First-principles data

Compound & Symmetry & Case & Theory & Calculated band gap [eV] & measured \\
\hline
IrAlO4 & Cmmm & - & GGA-PBEsol & 0.00 & - \\
CuAlSnSe4 & I-4 & -2% biaxial strain in the (001) plane & HSE06 & 1.72 & unstrained CuAlSnSe4 (tetragonal): band gap 1.9 eV \\
NaLa2TlTe4 & P2/m & - & AM05 & 1.03 & - \\
half-Heusler TiNiGe & F-43m & - & HSE06 & 0.91 & - \\
BaSrScTaO6 & Cm & - & HSE06 & 4.83 & - \\
PtIr2Cu3 & P-6m2 & +0.75% biaxial strain parallel to (0001) & rev-vdW-DF2 & 0.00 & - \\
Hf3Si5C8 & P3m1 & on the lattice of Ti3Si5C8 & GGA-PBEsol & 0.48 & - \\
Y2ZrAg3 & P-3m1 & - & HSE06 & 0.00 & - \\
magnesium niobate & C2/m & - & r²SCAN & 4.39 & MgNb2O6 (Pbcn): optical gap 4.2 eV (single crystal, 15 K, optical absorption edge) \\
SiS2 & P3221 & - & N12-SX & 3.65 & - \\
BaCaAg4S4 & C2/m & - & SCAN & 1.05 & - \\
ZnPbF6 & R-3 & +2% uniaxial strain along [1-100] & PBE0+SOC & 4.92 & - \\
CdPt5Sb & P4/mmm & - & LDA & 0.00 & - \\
wurtzite beryllium selenide & - & [1-100], [11-20] shear strain component = +4.5% & evGW0@r2SCAN & 4.27 & unstrained BeSe (F-43m): band gap 4.0 eV \\
Pb3MgS4 & R-3m & - & mBJ & 1.12 & - \\
Ba3MgAg2 & P4/mmm & cell parameters taken from Ca3MgAg2 & HSE06 & 0.00 & - \\
TaPdSi & Pnma & - & GGA-PBEsol & 0.00 & - \\
Na5Li3S4 & Pm & - & DSH & 4.76 & - \\
Cu3AsSe4 & I-42m & - & r²SCAN & 0.00 & band gap 0.88 eV (298 K) \\
PdNi2Al & P4/mmm & 5 GPa & r²SCAN & 0.00 & - \\
Mg2CdZnTe2Se2 & Pmm2 & - & GW (G₀W₀@HSE06) & 2.72 & - \\
Ba3Zr2PbO9 & P-3m1 & -2.25% biaxial strain parallel to (0001) & GGA-PBEsol & 3.15 & - \\
W3VC4 & Pmm2 & - & HISS+SOC & 0.00 & - \\
stannite Cu2ZnGeSe4 & I-42m & - & HSE06 & 0.88 & Cu2ZnGeSe4 (I-4): band gap 1.38 eV (powder, diffuse reflectance) \\